DFT results

At the vdW-DF-C09 level, Fe2Ba2OS2F2 (I4/mmm) shows a density of states within about 0.2 eV of the Fermi level of 0.467 states/eV per atom, a spin polarisation near the Fermi level of -52.60 % and a largest spin moment on one atom of 3.361 μB.
At the r2SCAN level, ordered Sn0.125Si0.875 (P3m1) (uniaxial [0001] strain of +3.6%, laterally clamped) shows a density of states within about 0.2 eV of the Fermi level of 0.080 states/eV per atom, an energy relative to the unstrained cell of 17.00 meV/atom and a uniaxial stress, positive in tension of 6.697 GPa.
According to PBE, Bi3La2Ba3 (P-4m2) (same cell size and shape as Ba3Ca2Bi3) has a density of states within about 0.2 eV of the Fermi level of 1.262 states/eV per atom.
According to PBE, SiC (P63/mmc) has a density of states within about 0.2 eV of the Fermi level of 0.120 states/eV per atom and an energy relative to the P3m1 structure of 786.1 meV/atom.
According to r2SCAN, MoTiS2Se2 (Pm) has a density of states within about 0.2 eV of the Fermi level of 0.536 states/eV per atom.
At the optB88-vdW level, NbO2 (I41/amd) (pressure: 9 GPa) shows a density of states within about 0.2 eV of the Fermi level of 0.234 states/eV per atom.
At the PBEsol level, a free-standing 2D crystal of SnWSe4 shows a density of states within about 0.2 eV of the Fermi level of 0.439 states/eV per atom.
According to r2SCAN, Cu2CoPtAl4 (Cmmm) has a density of states within about 0.2 eV of the Fermi level of 0.218 states/eV per atom, a spin polarisation near the Fermi level of 1.57 % and a largest spin moment on one atom of 1.114 μB.
At the rVV10 level, Hg3SnSe2Te2 (Pm) shows a density of states within about 0.2 eV of the Fermi level of 0.445 states/eV per atom.
According to PBEsol, MoTiSi2 (Pmn21) (+3% [001]/[100] shear strain) has a density of states within about 0.2 eV of the Fermi level of 0.498 states/eV per atom, an energy relative to the unstrained cell of 3.626 meV/atom and a shear stress of 2.742 GPa.
At the LDA level, ZrSi2 (Cmcm) shows a density of states within about 0.2 eV of the Fermi level of 0.225 states/eV per atom.
At the PBEsol level, NiPtCoAl (Pmm2) (remark: doubtful) shows a density of states within about 0.2 eV of the Fermi level of 1.007 states/eV per atom, a mean Fermi velocity of 2.316 10⁵ m/s, a spin polarisation near the Fermi level of -55.27 % and a largest spin moment on one atom of 1.188 μB.
At the LDA (VWN) level, TaGe (F-43m) shows a density of states within about 0.2 eV of the Fermi level of 0.899 states/eV per atom and a mean Fermi velocity of 3.535 10⁵ m/s.
At the PBE level, a free-standing 2D crystal of ordered ReS0.5Se1.5 shows a density of states within about 0.2 eV of the Fermi level of 0.232 states/eV per atom.
At the WC level, Fe3Pt (P4/mmm) shows a density of states within about 0.2 eV of the Fermi level of 0.968 states/eV per atom, a spin polarisation near the Fermi level of -53.29 % and a largest spin moment on one atom of 2.740 μB. In experiments on Fe3Pt (Pm-3m), the ordered moment is 2.7 μB (for Fe).
At the revTPSS level, tetragonal Mo2B shows a density of states within about 0.2 eV of the Fermi level of 0.703 states/eV per atom.
At the PBEsol level, PbSi3C2Ge2 (Cmm2) shows a density of states within about 0.2 eV of the Fermi level of 0.274 states/eV per atom.
According to revTPSS, SnNaSb (P4/nmm) (remark: doubtful) has a density of states within about 0.2 eV of the Fermi level of 0.373 states/eV per atom.
At the MS2 level, SnTiTe4 (P3m1) shows a density of states within about 0.2 eV of the Fermi level of 0.475 states/eV per atom.
At the r2SCAN+D3(BJ) level, SnAuAg2 (Pm) shows a density of states within about 0.2 eV of the Fermi level of 0.270 states/eV per atom.
According to LDA+SOC, LaBi (Fm-3m) has a density of states within about 0.2 eV of the Fermi level of 0.219 states/eV per atom and a mean Fermi velocity of 4.225 10⁵ m/s.
According to PBEsol, ordered Ta0.4Nb0.6C (C2/m) (same cell size and shape as Ta2Nb3N5) has a density of states within about 0.2 eV of the Fermi level of 0.313 states/eV per atom.
At the PBEsol level, TaZrC2 (R-3m) shows a density of states within about 0.2 eV of the Fermi level of 0.282 states/eV per atom, a mean Fermi velocity of 7.276 10⁵ m/s, a shear modulus (Hill average) of 206.0 GPa, a Young's modulus (Hill average) of 499.5 GPa, an elastic constant C11 of 550.9 GPa and an elastic constant C12 of 143.0 GPa.
At the PBEsol level, hcp Mg (P63/mmc) (-2.4% biaxial strain in the (11-20) plane) shows a density of states within about 0.2 eV of the Fermi level of 0.382 states/eV per atom and a mean in-plane stress, positive in tension of -1.933 GPa.
At the AM05 level, L12 ZnPt3 (Pm-3m) shows a density of states within about 0.2 eV of the Fermi level of 0.840 states/eV per atom and a mean Fermi velocity of 4.518 10⁵ m/s.
According to PBE+D3(BJ), Ag2H2PCl (Amm2) (pressure: 6 GPa) has a density of states within about 0.2 eV of the Fermi level of 0.067 states/eV per atom.
At the PBE level, Zr2CSi (Pmmn) (pressure: 12 GPa) shows a density of states within about 0.2 eV of the Fermi level of 0.270 states/eV per atom.
At the r2SCAN level, Hf5Ta (P-62m) (same cell size and shape as ScHf5) shows a density of states within about 0.2 eV of the Fermi level of 1.016 states/eV per atom.
According to PBE, AuLa (Cmcm) has a density of states within about 0.2 eV of the Fermi level of 0.760 states/eV per atom and a mean Fermi velocity of 4.284 10⁵ m/s.
At the r2SCAN level, a free-standing 2D crystal of GeSSe (same cell size and shape as TiSSe) shows a density of states within about 0.2 eV of the Fermi level of 0.208 states/eV per atom.
At the PBEsol+SOC level, α-MoSi2 (I4/mmm) (+1.6% uniaxial strain along [110], other dimensions held) shows a density of states within about 0.2 eV of the Fermi level of 0.088 states/eV per atom.
According to r2SCAN, Sr2RuPbO6 (I4/m) has a density of states within about 0.2 eV of the Fermi level of 0.183 states/eV per atom, a spin polarisation near the Fermi level of 10.84 % and a largest spin moment on one atom of 1.964 μB.